Calculated properties

compound & space group & case & method & remark & result & observed \\
\hline
HfVCo₂Si₂ & Pmn2₁ & - & TPSS & - & D(E) averaged from about 0.4 eV below to about 0.4 eV above EF 0.774 states/eV per atom & - \\
CsRbHOCl & Cm & neutral H vacancy, 30-atom cell & r2SCAN & - & total spin magnetic moment of the cell 1 μ_B; maximum atom-resolved spin moment 0.939 μ_B & - \\
InTe & C2/m & - & sX-LDA & - & calculated Eg 0.6 eV & InTe (tetragonal TlSe-type, I4/mcm): band gap 0.4 eV (77 K, scanning tunnelling spectroscopy) \\
Hf₄SnC₂As & P-6m2 & neutral Sn interstitial (Snᵢ), 32-atom supercell & MS0 & doubtful: the average over energy may be far from the value at the Fermi level itself, and can even change the other way & D(E) averaged from about 0.4 eV below to about 0.4 eV above EF 0.341 states/eV per atom & - \\